Benchmark for EuIn2 (P63/mmc)

### Volume
| source | value | notes |
|---|---|---|
| DFT (PBE) | 28.62 Å³/atom | calculated |
| DFT (r2SCAN) | 28.16 Å³/atom | calculated |
| lab | 28.11 Å³/atom | diffraction |